DFT results

r2SCAN predicts that wurtzite-kesterite CZTS has an enthalpy of formation of -0.57 eV atom⁻¹. In the lab, Cu2ZnSnS4 (I-4) shows a formation enthalpy of -467.6 kJ/mol. the Bethe-Salpeter equation for an X-ray absorption spectrum (on r2SCAN's bands) predicts that H₂OF₃ (P2, no. 3) has a Bethe–Salpeter O 1s photoabsorption cross section at the lowest-energy peak of 7.974 Mb. r2SCAN, averaged at 300 K gives BeSiP2 (I-42d) a direction-averaged hole mass of 0.43 m_e. r2SCAN+rVV10 predicts that PbSn₂SeI₄ (I4/mcm, no. 140) has a calculated minimum vertical gap between the valence and conduction bands of 1.24 eV.